Computed values

At the PBEsol with ACBN0's U's level, CsCl-type CsAu (Pm-3m, No. 221) (using the r²SCAN-relaxed structure) (remark: with no U on a p shell) shows a computed energy gap of 0.79 eV. When it is measured, the optical gap is 2.6 eV (optical absorption).
According to r²SCANh, KV2O4(IO3)3 (Ima2, No. 46) (using the r²SCAN-relaxed structure) has a computed energy gap of 2.57 eV.
At the hybrid DFT (HSE06) level, FeGa3 (P42/mnm) (on the r2SCAN structure) shows a computed energy gap of 0.97 eV.
According to hybrid DFT (HSE06), Tl6SeI4 (P4/mnc, No. 128) has a computed energy gap of 2.28 eV. When it is measured, the band gap is 1.86 eV (single crystal, indirect).
At the optB86b-vdW level, La3Te4 (I-43d, No. 220) shows a computed energy gap of 0.00 eV.
At the HSE06+D3 level, wurtzite-derived ZnSiN2 shows a computed energy gap of 5.03 eV.
According to PBE0, RbCuZrS3 (Cmcm) (on the r2SCAN structure) has a computed energy gap of 2.19 eV. In experiments on it, the band gap is 1.44 eV (diffuse reflectance).
At the hybrid DFT (HSE06) level, SrGe2 (P-3m1, No. 164) (using the r²SCAN-relaxed structure) shows a computed energy gap of 0.00 eV.